- monoclinic Te4S in C2, No. 5: r2SCAN+rVV10 volume 32.3 Å³ per atom
- rhombohedral Ge3Te4 in R-3m, No. 166: rev-vdW-DF2 volume 27.6 Å³ per atom
- tetragonal vanadium germanide (V5Ge3) in I4/mcm, No. 140: r2SCAN volume 13.8 Å³ per atom [measured: V5Ge3 (P63/mcm): volume = 14.23 Å³/atom (diffraction)]
- rhombohedral zinc tantalum tungsten nitride (ZnTaWN3) in R3m, No. 160: r2SCAN+rVV10 volume 10.6 Å³ per atom
- rhombohedral CaB3C3 in R32, No. 155: r2SCAN volume 11.9 Å³ per atom
- CoAuO2 in R-3m: PBEsol volume 10.8 Å³ per atom
- hexagonal barium ruthenium arsenide (BaRu3As2) in P6/mmm, No. 191, spin-restricted: r2SCAN volume 18.3 Å³ per atom
- manganochromite (MnCr2O4): r2SCAN+U volume 10.8 Å³ per atom [measured: volume = 10.72 Å³/atom (diffraction)]
- rhombohedral zinc indium selenide (ZnIn2Se3) in R3m, No. 160: r2SCAN volume 28.2 Å³ per atom
- tetragonal AgAuGaAlTe4 in I-4, No. 82: r2SCAN+rVV10 volume 29.9 Å³ per atom
- rhombohedral lanthanum gold bismuth antimonide (La3Au3BiSb3) in R3m, No. 160: HSE06 volume 28.9 Å³ per atom
- rhombohedral sodium silver tantalum oxide (NaAg7Ta8O24) in R3, No. 146: r2SCAN volume 13.5 Å³ per atom
- rhombohedral copper zinc sulfide (Cu3ZnS8) in R-3, No. 148: r2SCAN volume 16.5 Å³ per atom
- monoclinic AuSbTe in C2/m, No. 12: r2SCAN+rVV10 volume 25.8 Å³ per atom
- tetragonal calcium thorium niobium oxide (CaThNb2O8) in I-4, No. 82: r2SCAN volume 13.2 Å³ per atom
- trigonal calcium tantalum niobium oxide (CaTaNbO6) in P3, No. 143: r2SCANh volume 13.2 Å³ per atom
- cubic Pr4OsTl intermetallic in F-43m, No. 216: r2SCAN volume 29.7 Å³ per atom
- Cs2HgCd2Te3S in C2, no spin: r2SCAN volume 37.6 Å³ per atom
- orthorhombic aluminum sulfide (Al2S3) in Cmc21, No. 36: HSE06 volume 22.5 Å³ per atom
- orthorhombic La2HAsO2 in Cmcm, No. 63: r2SCAN+D4 volume 17.9 Å³ per atom
- rhombohedral SiO2 in R32, No. 155: r2SCAN volume 15.8 Å³ per atom [measured: SiO2 (P3221): volume = 12.54 Å³/atom (diffraction)]
- rhombohedral tungsten molybdenum sulfide (WMo3S8) in R3m, No. 160: HSE06+D3 volume 16.6 Å³ per atom
- Nb2Mo2C3 in Pmn21: r2SCAN volume 11.8 Å³ per atom
- tetragonal Ni3PtZn4 intermetallic in I4/mmm, No. 139: r2SCAN volume 12.3 Å³ per atom
- BaV4O9 in P4/n: r2SCAN+U volume 14.7 Å³ per atom [measured: BaV4O9 (P2/c): volume = 11.75 Å³/atom (293 K, diffraction)]
- trigonal Zr2H3Se in P-3m1, No. 164: PBEsol volume 12.6 Å³ per atom
- monoclinic BeAl2SiO6 in P21/c, No. 14: r2SCAN volume 8.5 Å³ per atom
- monoclinic Rb4KTlCd2Ga2Se8 in P21, No. 4: HSE06 volume 33.0 Å³ per atom
- MgSi2P2Cl2 in R-3m: r2SCAN+rVV10 volume 21.2 Å³ per atom
- Tl2In4Ga4Te19 in P-4: r2SCAN volume 34.3 Å³ per atom
- orthorhombic Mg4Te3S in Pmm2, No. 25: r2SCAN+rVV10 volume 30.3 Å³ per atom
- MgIn2Se4 in R-3m: HSE06+D3 volume 26.1 Å³ per atom